When Fe5Co3 (Im-3m) (+3% biaxial strain in the (111) plane) is calculated with DFT-PBEsol, the net magnetization is 2.30 μ_B/atom.
When Mn2FeCo (P4mm) (-1.5% biaxial strain in the (110) plane) is calculated with DFT-PBE, the net magnetization is 1.69 μ_B/atom.
We ran r²SCAN+rVV10 on MnSbS3 (R-3) (-2.4% biaxial strain in the (0001) plane) and found that its net magnetization is 0.00 μ_B/atom.
We ran DFT-PBEsol on La4MnFe3Si4 (P-4m2) (+4.5% biaxial strain in the (110) plane, other dimensions held) and found that its net magnetization is 0.10 μ_B/atom.
We ran PBE+U on Sr2CoAlO5 (Ima2) and found that its net magnetization is 0.00 μ_B/atom.
When Sr2RuSnO6 (I4/m) (-0.75% uniaxial strain along [110]) is calculated with DFT-PBE (remark: not the ground state), the net magnetization is 0.20 μ_B/atom.
We ran DFT-PBEsol on Cr2ZrCN2 (I4mm) (-1.2% biaxial strain in the (001) plane) and found that its net magnetization is 0.56 μ_B/atom.
We ran DFT-HSE06 on Sr2RuNbO6 (P4/mbm) and found that its net magnetization is 0.11 μ_B/atom.
When Pb2RuSnO6 (C2/m) is calculated with DFT-r2SCAN, the net magnetization is 0.20 μ_B/atom.
When TaVS5 (Pm) is calculated with DFT-PBE, the net magnetization is 0.04 μ_B/atom.
When CoAgNi (P3m1) (-0.75% uniaxial strain along [0001]) is calculated with vdW-DF (remark: doubtful), the net magnetization is 0.00 μ_B/atom.
We ran RPBE on BaLaFe2O6 (Fm-3m) (spins alternating (111) planes) and found that its net magnetization is 0.00 μ_B/atom.
When cubic Laves phase LuCo2 is calculated with DFT-PBE, the net magnetization is 0.65 μ_B/atom.
When inverse Heusler Mn2CoGe (F-43m) is calculated with SCAN (remark: doubtful), the net magnetization is 0.75 μ_B/atom. Experimentally, it has a saturation moment per atom of 0.7475 μB (polycrystal, 5 K, SQUID).
When FeCo3S8 (R-3) (+1% biaxial strain in the (0001) plane) is calculated with DFT (LDA), the net magnetization is 0.23 μ_B/atom.
We ran DFT-r2SCAN on CsMnI3 (P63/mmc) and found that its net magnetization is 0.00 μ_B/atom.
When MnFe2Pd3 (P4/mmm) (+4.5% shear strain between [001] and [100]) is calculated with DFT (LDA), the net magnetization is 1.74 μ_B/atom.
When Mn5CdS (P4/mmm) is calculated with DFT-r2SCAN, the net magnetization is 0.00 μ_B/atom.
We ran DFT (LDA) on NaCrSe2 (R-3m) (+1.5% uniaxial strain along [1-100]) and found that its net magnetization is 0.75 μ_B/atom. As measured, unstrained NaCrSe2 (R-3m) has a saturation moment per atom of 0.75 μB (single crystal, in a saturating field, 2 K, SQUID magnetometry).
When MnTe (P63/mmc) (+3.6% biaxial strain in the (0001) plane, other dimensions held) is calculated with DFT (LDA), the net magnetization is 0.00 μ_B/atom.
When NbMoCo6 (P-6m2) is calculated with DFT-r2SCAN (remark: doubtful), the net magnetization is 0.38 μ_B/atom.
When CoPd (P3m1) is calculated with AM05, the net magnetization is 1.07 μ_B/atom. When CoPd (phase not stated) is measured, the saturation moment per atom is 1.16 μB.
When Pb2FeTeO6 (Fm-3m) is calculated with DFT-PBEsol, the net magnetization is 0.42 μ_B/atom.
We ran DFT-PBEsol on Fe4RhCo3 (P4/mmm) (at 3 GPa) and found that its net magnetization is 2.17 μ_B/atom.
We ran DFT-PBE on Co3Ni20P6 (Fm-3m) and found that its net magnetization is 0.26 μ_B/atom.
We ran PBEsol+U on ScNiBi (F-43m) (on the lattice of ScNiSb) and found that its net magnetization is 0.00 μ_B/atom.
When Mn2FeNi9 (Cmmm) is calculated with DFT-PBE, the net magnetization is 1.25 μ_B/atom.
When IrCo (P63/mmc) (+3.6% biaxial strain in the (0001) plane) is calculated with rSCAN (remark: not the ground state), the net magnetization is 1.38 μ_B/atom.
We ran DFT-PBE on HfRuTi2O8 (P2) (on the lattice of HfZrTi2O8) and found that its net magnetization is 0.17 μ_B/atom.
We ran AM05 on SrBaRu2O6 (Fm-3m) (remark: doubtful) and found that its net magnetization is 0.34 μ_B/atom.
We ran DFT-PBEsol on Mn2Fe3Ni7 (Fmmm) (+0.5% biaxial strain in the (001) plane) and found that its net magnetization is 1.47 μ_B/atom.
When fcc Co is calculated with DFT-r2SCAN, the net magnetization is 1.86 μ_B/atom. In the lab, it shows a saturation moment per atom of 1.7 μB (fcc, bulk phase value).